AgBr in #216, +1% biaxial strain in the (001) plane by LDA => electron effective mass 0.18 m0 [measured: unstrained AgBr (Fm-3m): electron mass 0.215 m_e]
GeSi2N4 in Pm by PBE => shortest bond length from Si to its first coordination sphere 1.727 Å, distance from Si to its farthest first-shell neighbor 1.784 Å